First-principles data

Calculations on Heusler Ga₂RhLi with DFT (PBEsol) yield a cell length a of 5.9884 Å. Experimentally, Ga2RhLi (Fm-3m) has a = 6.007 Å (diffraction).

Calculations on the 16-formula-unit anatase TiO₂ cell containing 1 substitutional Ga_Ti and 1 interstitial Li_i (lowest arrangement found, stress-free, space group C2, the ideal anatase cell's axes a ≤ b) with DFT (PBEsol) (remark: not checked against measurements) yield an a-axis length of 3.784 Å, a b-axis length of 3.784 Å, a unit-cell edge length c of 9.538 Å and a V_cell/Z of 34.14 Å³.

Calculations on wurtzite ZnO alloyed with Ca at 8.33% of the cation sites ((0001) film at 0% biaxial strain, one quasi-random Zn44Ca4O48 cell) with DFT (r2SCAN) (remark: not checked against measurements) yield a cell length a of 3.281 Å and a cell parameter c of 5.224 Å.

With DFT (LDA), we obtain for anatase-phase TiO₂ in which 2 Al and 2 Ta replace Ti atoms in a cell of 8 formula units (lowest arrangement found, stress-free, space group C222, the ideal anatase cell's axes a ≤ b) (remark: not checked against measurements) an a-axis length of 3.736 Å, a b-axis length of 3.736 Å, a unit-cell edge length c of 9.561 Å and a V_cell/Z of 33.36 Å³.